First-principles data

orthorhombic TlNaS3 (Cmc2_1), (1 0 1) facet / r²SCAN+rVV10 / surface energy: 0.29 J/m2
berndtite (tin(IV) sulfide) (P-3m1) / HSE06+D3 (remark: without LO-TO splitting) / highest phonon wavenumber at q = 0 (without LO–TO splitting): 355 cm-1; vs measured: highest zone-centre phonon = 339 cm⁻¹ (single crystal, room-temperature far-infrared reflectivity)
tetragonal TaHfN (P4/nmm), (0 0 1) facet / r²SCAN / E_vac − E_F: 2.96 eV
trigonal Pb2TeBr2 (P-3m1) / HSEsol / enthalpy of formation: -0.74 eV/atom
tetragonal Pd5Mg2Y (I4/mmm) / r²SCAN / magnetization M: 0.00 Bohr magnetons per atom
4H-ZnS (P63mc) / r²SCANh (remark: without LO-TO splitting) / highest phonon wavenumber at q = 0 (without LO–TO splitting): 345 cm-1; vs measured: ZnS (F-43m): highest zone-centre phonon = 276.9 cm⁻¹ (inelastic neutron scattering at room temperature)
In5P3S3 (Pmm2) / HSE / enthalpy of formation: -0.47 eV/atom
Ti4CN3 (R-3m) / r²SCAN / spread of the SC gap Δ(k) over the FS (r2SCAN, incl. any SOC correction): 44 % / defect-free London length λ_L calculated with r2SCAN, including the spin-orbit correction if any: 39 nm / intrinsic coherence length ξ_0 (r²SCAN, SOC-corrected where applicable): 94 nm / product λ⟨ω²⟩ of EPC constant and mean square phonon frequency in r2SCAN, with any SOC correction: 1184 meV² / logarithmic average phonon frequency ω_log in r2SCAN, including any spin-orbit correction: 36.3 meV
monoclinic Ga5P3Te3 (Cm), temperature: 300, grain: 20 / Boltzmann equation in the hybrid HSE06 / average lattice thermal conductivity at 300 K from the Boltzmann transport equation (HSE06): 9.62 W/mK / LTC in the most thermally resistive direction at 300 K from the phonon Boltzmann equation at the HSE06 level: 8.79 W/mK / anisotropy factor κ_lat(max)/κ_lat(min) at T = 300 K from the BTE with the HSE06 hybrid functional: 1.22 / mode-averaged relative phonon linewidth ⟨Γ/ω⟩ (HSE06 + BTE, 300 K): 0.70 % / relative weight of the Wigner coherence term in κ_lat at 300 K (BTE with the HSE06 hybrid functional): 0.90 % / directionally averaged HSE06 κ_L at 300 K with 20 nm grains: 2.23 W/mK
NaCaTiTaO6 (P21), temperature: 300 / HSE / highest principal lattice thermal conductivity at 300 K from the Peierls–Boltzmann equation with the HSE06 hybrid functional: 3.41 W/mK / isotropic average of κ_l at 300 K in the absence of isotopic disorder (HSE06 Boltzmann transport calculation): 3.32 W/mK / HSE06-BTE ratio of four-phonon to total scattering for heat-conducting modes at T = 300 K: 10.4 % / cutoff MFP giving half of the total lattice thermal conductivity at 300 K by the BTE with the HSE06 hybrid functional: 18.6 nm / aa component of the lattice thermal conductivity tensor at 300 K (phonon Boltzmann equation, DFT-HSE06): 3.28 W/mK / phononic thermal conductivity κ_ph parallel to the crystallographic b axis at 300 K from the BTE at the HSE06 level: 3.41 W/mK
A-type lanthanum(III) oxide / Boltzmann equation in r²SCAN / fraction of the phonon thermal conductivity carried by interband tunneling at 300 K (r2SCAN BTE): 7.00 % / max/min LTC anisotropy at 300 K (DFT-r2SCAN + BTE): 1.02 / lattice thermal conductivity along the least conductive direction at 300 K (BTE, r2SCAN): 3.97 W/mK / mean phonon Γ/ω at 300 K (r2SCAN BTE): 3.80 % / average lattice thermal conductivity at 300 K from the Boltzmann transport equation with r2SCAN: 4.03 W/mK / average lattice thermal conductivity at 300 K for a grain size of 20 nm (r2SCAN): 2.39 W/mK
cubic Pd6TiLi (Fm-3m), (1 1 0) facet / r²SCAN / E_vac − E_F: 4.37 eV
tetragonal Bi3Ba6O2 (I4/mmm) / r²SCAN+rVV10 / volume per atom: 36.3 Å3/atom
1T'-molybdenum(IV) telluride / r²SCAN / r.m.s. velocity on the Fermi surface: 2.74 10⁵ m/s / plasma frequency along the a axis: 1.36 eV / plasma frequency ω_p along b: 1.57 eV / ω_p (E ∥ c): 1.10 eV / average plasma frequency parallel to the layers calculated with r2SCAN: 1.47 eV
Hf2ZrC2 (R-3m) / the Boltzmann equation for a metal (r²SCAN, scaled by Ziman's formula, with PBEsol's spin-orbit correction) / r2SCAN Ziman electron-phonon resistivity at 77 K, SOC-corrected where applicable: 3.93 μΩ·cm
corundum-type In2O3 (R-3c), (0001) surface / r²SCAN / surface energy: 1.36 J/m2
Mg6TlIn3 (P21/m) / G0W0@r²SCAN / hot-electron lifetime at 2 eV (G0W0): 9.3 fs / λ_IMFP of electrons at an energy of 2 eV (G0W0): 8.6 nm / λ_IMFP of electrons at an energy of 5 eV (G0W0): 2.0 nm / hot-hole lifetime at 2 eV (G0W0): 7.7 fs / hot-hole inelastic mean free path λ_h at 2 eV from one-shot GW: 6.9 nm
tetragonal FeMnLaSi2 (I-4m2) / r²SCAN+DMFT at 600 K with a fixed double counting, paramagnetic, from the conductivity under 0.5 eV / plasma energy ħω_p from σ_1(ω) below 0.5 eV in dynamical mean-field theory: 3.16 eV
wurtzite-stannite CdCu2SiS4 / r²SCAN+rVV10 / enthalpy of formation: -0.64 eV/atom
cubic TaAg3S4 (P-43m) / r²SCAN / max. principal κ_L (300 K, BTE, r2SCAN): 2.11 W/mK
hexagonal Hf3Sc (P6_3/mmc), (30-31) facet / r²SCAN / E_vac − E_F: 3.68 eV
B3 beryllium telluride / r²SCAN / max. principal κ_L (300 K, BTE, r2SCAN): 77.79 W/mK
LiAlTiO4 (Imma) / r²SCAN+U+rVV10 / maximum directional κ_L at 300 K from the r2SCAN+U phonon Boltzmann transport equation: 13.90 W/mK
FePt2 (I4/mmm) / r²SCAN+rVV10 / maximum local magnetic moment: 3.33 μ_B / μ_0M: 1.06 T / abs((N_↑ − N_↓)/(N_↑ + N_↓)) at E_F: 41 % / E(lowest non-FM order) − E(FM): 14 meV per magnetic atom